compound; symmetry; system; theory; remark; result; measured
InSnTe; R-3m, no. 166; -; r2SCAN+rVV10; doubtful: the gap is so narrow that the bands may be crossed or inverted; theoretical energy band gap 0.06 eV; -
CuAu-type NbIr; -; -; MS2; -; "DOS within ~0.2 eV of EF 0.806 states/eV per atom; Fermi velocity averaged over the Fermi surface 6.173 10⁵ m/s"; -
Lu2Mo2C3; C2/m, no. 12; -0.75% (001) biaxial strain; PBEsol+SOC; -; DOS within ~0.2 eV of EF 0.310 states/eV per atom; -
TaW2C; Cmmm, no. 65; -; sX-LDA; -; theoretical energy band gap 0.00 eV; -
η-AuSn4; Ccce, no. 68; -1% (001) biaxial strain; DFT-r2SCAN; -; volume 25.2 Å³/atom; unstrained AuSn4 (Aea2): volume = 24.84 Å³/atom (diffraction)
In3GaBAs5; R3m, no. 160; -; PET-OMat-S (machine-learned potential); -; "elastic stiffness c44 27.00 GPa; Poisson's ratio (Voigt–Reuss–Hill average) 0.304; theoretical Vickers hardness (Hv, empirical model) 3.876 GPa; longitudinal wave speed cL in a polycrystal 4.164 km s⁻¹; transverse elastic wave velocity in the polycrystal 2.211 km s⁻¹; θD from elastic constants 250.6 K"; -
Y3PS2; C2/m, no. 12; Immm ordering; DFT-r2SCAN; -; volume 21.7 Å³/atom; -
HgZnSeTe; Pmm2; -; DFT-r2SCAN; -; volume 28.8 Å³/atom; -
Ba2ZnBi2; Ibam, no. 72; +2.4% uniaxial strain parallel to [010]; DFT-HSE06; -; "longest Ba bond length in the first coordination shell 3.743 Å; mean transverse strain ε_trans -0.408 %"; -
FeCo7; Fm-3m, no. 225; +2% (001) biaxial strain; MS-B86bl; -; net magnetic moment μ 1.88 Bohr magnetons per atom; -
C4H6N2Se4; P-1, no. 2; at 1 GPa; HSE06+D3; -; theoretical energy band gap 1.39 eV; -
PtCu3; Pm-3m; -; DFT-r2SCAN; -; softest optical mode frequency at q = 0 (negative if unstable) 141.7 cm^-1; -
NaLiV2S4; P-3m1, no. 164; -; DFT-HSE06; -; "ρ 3.589 g/cm³; average nearest-neighbor distance 2.432 Å; lattice parameter a 3.235 Å; unit-cell parameter c 13.28 Å; V-site bond length averaged over the 6 nearest neighbours 2.359 Å"; -
carbon dioxide; P42/mnm, no. 136; at 2 GPa; HSE06+D3; -; "lattice parameter a 4.091 Å; unit-cell parameter c 4.611 Å; ρ 1.894 g/cm³; average nearest-neighbor distance 1.161 Å; smallest first-neighbour distance of carbon 1.161 Å; longest C bond length in the first coordination shell 1.161 Å"; CO2 (solid, Pa-3) at ambient pressure: density = 1.568 g/cm³ (solid)
Hf3CoO; Cmcm, no. 63; -; DFT-HSE06; -; ΔHf -1.17 eV atom⁻¹; -
CaSrSTe; R3m; -; DFT-PBEsol; -; θD from elastic constants 284.7 K; -
double perovskite strontium aluminum tantalate; -; +1% uniaxial strain parallel to [110]; DFT-HSE06; -; theoretical energy band gap 4.75 eV; -
Ca3LaSe4; Cmmm, no. 65; -; DFT-r2SCAN; -; "lattice parameter a 8.483 Å; lattice constant b 11.97 Å; unit-cell parameter c 4.215 Å; ρ 4.461 g/cm³; average nearest-neighbor distance 2.972 Å"; -
CoMn; P3m1; +1.2% biaxial strain in the (10-10) plane; MEAM (force field); -; "total energy per atom referenced to zero strain 2.605 meV atom⁻¹; average in-plane normal stress (+ tensile, − compressive) 2.927 GPa"; -
Rb2LiI3Br6; C2/m; -; DFT-HSE06; -; conduction-band effective mass 0.79 m0; -
BaYLiTe3; P21/m, no. 11; -; PET-MAD-S 1.6+D3(BJ) (machine-learned potential); -; volume 33.3 Å³/atom; -
InGeP; P63mc; -; BLYP; -; DOS within ~0.2 eV of EF 0.394 states/eV per atom; -
Cs2SnBrI3; I4mm, no. 107; -; DFT (LDA); doubtful: it includes the strain energy of another functional's geometry; ΔHf -1.40 eV atom⁻¹; -
AlBN2; P-4m2, no. 115; -; HSE06@PBE; -; theoretical min. direct gap 4.491 eV; -